Calculated properties

When YTaO4 (P-4m2) is calculated with DFT (PBE), the V/N is 11.7 Å³ per atom. Experiment gives YTaO4 (P2/c) a volume of 12.22 Å³/atom (diffraction).

When Ta (Im-3m) is calculated with DFT (PBE), the V/N is 18.3 Å³ per atom. In the lab, Ta (Im-3m) shows a volume of 18.01 Å³/atom (diffraction).

When Co₃Fe (Pm-3m) is calculated with DFT (PBEsol), the V/N is 10.6 Å³ per atom.

We ran r2SCAN meta-GGA on NiCu₂ (Fm-3m) and found that its V/N is 13.2 Å³ per atom.